Computed values

formula; space group; system; functional; remark; result; experiment
BiPt2Sb; P-6m2, #187; -; r²SCAN; -; "ρ_ph(300 K) along the most conductive axis 14.79 μΩ cm; ratio of the largest to the smallest principal resistivity 1.41; ρ_ph(77 K) from Ziman's formula with r2SCAN 3.64 μΩ cm; r2SCAN relative temperature coefficient of the electron-phonon resistivity, d(ln ρ)/dT, at 300 K 0.34 % per K; Drude relaxation time at 300 K (r2SCAN) 6.4 fs; unscreened plasma frequency ω_p from the r²SCAN functional 6.83 eV"; -
LiPd; I41/amd; -; r²SCAN; -; cell volume per atom 13.8 Å³/atom; LiPd (P-6m2): volume = 13.70 Å³/atom (diffraction)
KSO2Cl; P21, #4; -; r²SCAN; -; cell volume per atom 23.1 Å³/atom; -
Zn2Mg2TeSe3; Amm2, #38; -; r2SCAN+rVV10; -; "mass density 4.38 g/cm3; ΔE vs. competing phases 67 meV per atom; cohesive energy per atom 3.21 eV atom⁻¹"; -
Mo3HgTe2Se4; P-6m2, #187; -; r2SCAN+rVV10; -; enthalpy of formation -0.51 eV atom⁻¹; -
WO3; P21/c, #14; -; r2SCAN with spin-orbit coupling; -; "r²SCAN spin-splitting energy ΔE at the VBM 0.000 meV; r2SCAN Rashba coefficient α_R at the valence band maximum 0.00 eV Å; CB-edge spin splitting Δ_c from r2SCAN 0.000 meV; r²SCAN conduction-band-edge Rashba constant 0.00 eV Å; r2SCAN VBM valley splitting 0.000 meV"; -
Mn3UB2; P6/mmm, #191; -; r²SCAN; -; "maximum local magnetic moment 2.26 Bohr magnetons; saturation magnetic polarisation J_s 0.62 T; magnitude of the spin polarization at the Fermi level 49 %"; -
Cu3Ge; Cmmm; compare: elements; GGA-PBEsol; -; PBEsol band gap 0.00 eV; -
Mg2NaRbF6; Amm2, #38; -; r²SCAN; -; cell volume per atom 12.6 Å³/atom; -
Sn4SbSe3; Pm-3m, #221; -; r²SCAN; -; enthalpy of formation -0.27 eV atom⁻¹; -
TaVP; Pnma; wavelength: 450, thickness: 10; PBEsol, from the optical spectrum; -; Drude plasma frequency 4.19 eV; -
SbSeBr; Pnma, #62; -; a calculation of effective masses (r2SCAN on HSE06+D3's structure, without spin-orbit coupling); -; "smallest principal effective mass of holes 0.46 mₑ; maximum eigenvalue of the hole effective-mass tensor 1.11 mₑ; vertical energy spacing from the valence band edge to the next band below 0.54 eV; smallest splitting between the lowest and next conduction bands near the conduction band minimum 0.00 eV; minimum energy spacing between the highest and second-highest valence bands near the band edge 0.42 eV"; -
VTa2SiC; Cmcm, #63; -; r²SCAN; -; "solar absorptance of a flat surface 44 %; LSPR quality factor −ε′/ε″ (λ = 450 nm) 0.00; R at 450 nm 48 %; polarization contrast in reflectance at 450 nm 2 points"; -
Ba3LuSb2O9; Immm; gap: G0W0, wavelength: 285, thickness: 500; r2SCAN with independent particles and G0W0's gap, where absorption reaches 1 per μm; by direct transitions alone, 0.14 eV above the indirect gap; photon energy at which the absorption coefficient reaches 1 μm⁻¹ 3.50 eV; -
ReLuCaO6; P2, #3; -; r²SCAN; -; cell volume per atom 15.3 Å³/atom; -
NiCa4N3; Amm2, #38; -; r2SCAN+rVV10; -; "spin polarization P of the electric current (P < 0 for minority spin) 0.0 %; square root of the Fermi-surface average of v_F² 4.68 10⁵ m/s; smallest principal value of the plasma frequency tensor 0.22 eV; resistivity–mean free path product 35.0 10⁻¹⁶ Ω m²; ρλ along the best axis 12.6 10⁻¹⁶ Ω m²; highest plasma frequency ω_p in any direction 4.47 eV"; -
SnCa3Ge2Te6; Pm, #6; -; HSE06; -; calculated band gap E_g 1.07 eV; -
BiLiCl4; P2/c, #13; -; r2SCAN+rVV10; -; enthalpy of formation -1.51 eV atom⁻¹; -
RaSiCl6; R-3m; -; time-dependent LDA; -; energy loss at the strongest EEL peak by time-dependent density functional theory 22.8 eV; -
ZnCuCaP2; P3m1, #156; -; r²SCAN; -; "mass density 4.23 g/cm3; ΔE vs. competing phases 67 meV per atom; cohesive energy per atom 3.53 eV atom⁻¹; N(E_F) 0.37 per eV per atom"; -
Al2AgNaCl8; I-4, #82; -; r2SCAN+rVV10; -; cell volume per atom 23.7 Å³/atom; -
LiRhGeO4; Imma; -; Boltzmann equation in r2SCAN; -; "wave-like tunneling fraction of the lattice thermal conductivity at 300 K from the Boltzmann transport equation with r2SCAN 1 %; r2SCAN BTE lattice thermal conductivity at 300 K, averaged over x, y and z 28.90 W m-1 K-1; anisotropy factor κ_lat(max)/κ_lat(min) at T = 300 K from the BTE with the r2SCAN meta-GGA 1.05; worst-direction phonon thermal conductivity k_ph at 300 K (Boltzmann transport, r2SCAN) 27.96 W m-1 K-1; mean relative phonon linewidth at 300 K (BTE, r2SCAN) 0.8 %; lattice contribution to the thermal conductivity κ_lat (300 K, 20 nm grains, r2SCAN) 5.9 W m-1 K-1"; -
Na3OCl; Pm-3m; -; HSE06; -; calculated band gap E_g 3.63 eV; -
VAgCaO4; Cmcm, #63; -; r²SCAN; -; r2SCAN high-frequency relative permittivity 4.08; -